Simulation summary

crystal; space group; system; experiment; theory; remark; result
Sn₇Ir₅; I4mm; -; -; DFT-LDA; -; calculated band gap 0.00 eV
Cu₂AuAsSe₃S; Cm; ε_[001] = +3%, uniaxial; -; GGA-PBE; doubtful; longest distance from S to its first shell of neighbours 2.537 Å
Cu₂GeO₂; C2/c; -; -; GGA-PBEsol; -; volume 12.4 Å³ per atom
galena (lead sulfide); Fm3̄m; +1% biaxial strain parallel to (001), zero out-of-plane strain; unstrained PbS (cubic, Fm-3m): band gap 0.41 eV (298 K); HSE06@PBE; -; calculated band gap 0.93 eV
magnesium tin nitride; P4̄m2; -; -; PET-OMat-S (machine-learned potential); -; "shear modulus (Hill average) 63.67 GPa; Young's modulus (Hill average) 162.5 GPa; elastic constant C11 243.3 GPa; elastic constant C12 34.15 GPa; elastic constant C13 91.54 GPa; elastic constant C33 169.8 GPa"
cesium platinum iodide; Fm3̄m; -; volume 40.73 Å³/atom (diffraction); GGA-PBE; -; volume 45.4 Å³ per atom
Pt2Pd2GeSi3; Pm; +3% uniaxial strain along [001], other dimensions held; -; GGA-PBEsol; -; "density of states within about 0.4 eV of the Fermi level 0.281 states/eV per atom; energy relative to the unstrained cell 10.33 meV/atom; uniaxial stress, positive in tension 7.130 GPa"
ordered Sn₀.₄Si₀.₆; Imm2; shear strain of +0.75% between the [100] and [001] directions; -; PBE+D3(BJ); -; calculated band gap 0.00 eV
Ga₂B₄N₅As; Cm; -; -; rVV10; -; calculated band gap 0.00 eV
In₄CuAg; I422; -; -; MACE-MPA-0 (machine-learned potential); without LO-TO splitting; top optical phonon 160 cm⁻¹
MnCoSn2; Fm-3m; -2.4% biaxial strain in the (111) plane; -; WC; not the ground state; net moment 0.08 μB per atom
delta-zirconium dihydride; Fm3̄m; -; -; r²SCAN; doubtful: the cell is unstable against strain in DFT; "elastic constant C11 72.45 GPa; elastic constant C12 172.6 GPa; elastic constant C44 -55.31 GPa"
VB; Fm-3m; -; -; r²SCAN; -; "density of states at the Fermi level 0.216 states/eV per atom; mean Fermi velocity 4.461 10⁵ m/s"
VW₃S₈; P6̄m2; -2.25% (0001) biaxial strain; -; r²SCAN; -; net moment 0.08 μB per atom
ordered W₀.₇₅Mo₀.₂₅O₃; P4mm; under an applied pressure of 8 GPa; -; GGA-PBEsol; -; volume 13.3 Å³ per atom
Co₂Ru; C2/m; -; -; DFT-LDA; -; net moment 0.69 μB per atom
CuAg₂Co₃; P3m1; -1.6% (0001) biaxial strain; -; GGA-PBE; -; strain normal to the (0001) plane 1.223 %
BiSbSe₂Te; R3m; -; -; PBEsol+D3; doubtful: the gap is so narrow that the bands may be inverted; hole mass (harmonic mean over directions) 0.063 m_e
GeSb₂S₄; R3̄m; -1% (0001) biaxial strain; -; optB86b-vdW; -; density of states within about 0.2 eV of the Fermi level 0.362 states/eV per atom
SnCuAu₂; C2/m; under an applied pressure of 0.5 GPa; -; GGA-PBEsol; doubtful; mean distance from the Au site to its 3 nearest neighbours 2.701 Å
ordered Ta₀.₄Nb₀.₆C; P6̄m2; -; -; SevenNet-l3i5 (machine-learned potential); -; energy of formation -0.16 eV per atom
GaBNP; P3m1; -; -; GGA-PBEsol; -; elastic Debye temperature 752.1 K
InGaS2; R3m; -2% biaxial strain in the (0001) plane; -; HSE06@PBE; -; calculated smallest direct gap 2.145 eV
TiMgGeO₅; Amm2; -; -; SevenNet-l3i5 (machine-learned potential); -; "shear modulus (Hill average) 67.05 GPa; Young's modulus (Hill average) 176.3 GPa; Poisson's ratio (Hill average) 0.315; longitudinal speed of sound in a polycrystal 7.787 km/s; transverse speed of sound in a polycrystal 4.049 km/s; elastic Debye temperature 599.2 K"
TiZrBa₂O₆; Pmm2; +0.5% (010) biaxial strain; -; GGA-PBE; -; calculated smallest direct gap 2.753 eV
Zn₂BaPAs; P3m1; -; -; r²SCAN; -; calculated smallest direct gap 0.885 eV
kappa-Fe3AlC; Pm-3m; -2.25% biaxial strain in the (110) plane, other dimensions held; -; GGA-PBE; doubtful; "energy relative to the unstrained cell 15.13 meV/atom; mean in-plane stress, positive in tension -11.33 GPa"
PbSnO₂; Cm; -; -; rVV10; -; calculated smallest direct gap 1.498 eV
Re₂N; P6₃/mmc; -; -; GGA-PBE; -; volume 11.6 Å³ per atom
InB₂AlP₄; Amm2; -; -; HSE06@PBE; -; calculated smallest direct gap 1.102 eV
TiPBr; -; 2D sheet, uniaxial ΔL/L0 = -3% along the in-plane direction orthogonal to a shortest lattice vector; -; optB88-vdW; -; density of states within about 0.2 eV of the Fermi level 0.182 states/eV per atom
fluorite-type LaH2; Fm-3m; -0.75% uniaxial strain along [001]; unstrained LaH2 (fcc, Fm-3m): density 5.14 g/cm³; GGA-PBEsol; -; "density 5.355 g/cm³; mean distance to the nearest neighbour 2.421 Å; shortest distance from H to its first shell of neighbours 2.421 Å; longest distance from H to its first shell of neighbours 2.421 Å; mean transverse strain 0.278 %"